Simulation summary

monoclinic TlHfS2F [P21/m] by PBEsol -> V/N 23 Å3/atom
tetragonal Zr4TiIn3 [I4/mmm] by PET-OMAD-S (machine-learned potential) -> V/N 21 Å3/atom
tetragonal SrPtAl6 [P4/mmm] by PET-MAD-S 1.6 (machine-learned potential) -> V/N 20 Å3/atom
orthorhombic HfSc2PdCu2Zn3 [Amm2] by SevenNet-0 (machine-learned potential) -> V/N 17 Å3/atom
monoclinic cobalt phosphoselenide [P21/c] by PET-OMat-S (machine-learned potential) -> V/N 15 Å3/atom
monoclinic CoMnVS4 [Cm] by r2SCAN (remark: doubtful) -> V/N 16 Å3/atom
Ti2VC2 [C2/m] by r2SCAN -> V/N 12 Å3/atom
Fe3RuCoNi2 [Amm2] by PET-OMat-S (machine-learned potential) -> V/N 12 Å3/atom
orthorhombic Ba3SrAu2O [Immm] by r2SCAN -> V/N 32 Å3/atom
tetragonal potassium niobate by r2SCAN-L -> V/N 13 Å3/atom [observed: volume 12.98 Å³/atom (diffraction)]
orthorhombic Y2GeAs [Cmcm] by r2SCAN -> V/N 24 Å3/atom
monoclinic BaSeS [P21/m] by HSE06+D3 -> V/N 30 Å3/atom
cubic Mg3CdTa4Cu16 [P-43m] by r2SCAN -> V/N 14 Å3/atom
monoclinic Cd3Hg2S2Te3 [Cm] by PBEsol -> V/N 30 Å3/atom
hexagonal Hf3Zr3CoIn2 [P-62m] by BEEF-vdW -> V/N 21 Å3/atom
hexagonal Zr6Al2P [P-62m] by PBEsol -> V/N 20 Å3/atom